Computed values

## rhombohedral zinc carbodiimide (space group R3̄m)
r2SCAN+rVV10 results
volume: 10.5 Å³/atom
observed: ZnCN2 (I-42d): volume = 13.16 Å³/atom (293 K, diffraction)

## cubic disodium hexachloropalladate (space group Fm3̄m)
r2SCAN+rVV10 results
volume: 23.4 Å³/atom

## tetragonal sodium lithium chloride NaLi₃Cl₄ (space group I4̄2m)
r2SCANh results
volume: 22.4 Å³/atom

## Na3RhF6 (space group P21/c)
r2SCAN results
volume: 12.5 Å³/atom

## BaBe(OH)4 (space group I41/a)
r2SCAN+rVV10 results
volume: 9.7 Å³/atom

## tetragonal lanthanum platinum silicide LaPtSi₃ (space group I4mm)
PBE results
volume: 18.5 Å³/atom

## monoclinic Ag₂Te₄ICl (space group C2)
r2SCAN+rVV10 results
volume: 32.5 Å³/atom

## CsCl-type InSb (space group Pm-3m)
r2SCAN results
volume: 26.9 Å³/atom
observed: InSb (F-43m): volume = 34.12 Å³/atom (diffraction)

## tetragonal Sc-Cu-Au-Zn compound ScCuAuZn (space group P4/nmm)
r2SCAN results
volume: 16.2 Å³/atom

## NiMnF4 (space group I4/mcm)
r2SCAN+U results
volume: 11.2 Å³/atom

## wurtzite magnesium telluride
r2SCANh results
volume: 33.6 Å³/atom
observed: volume = 32.42 Å³/atom (diffraction)

## tetragonal diiron arsenide (space group P4/nmm)
r2SCAN results
volume: 14.0 Å³/atom
observed: volume = 13.10 Å³/atom (diffraction)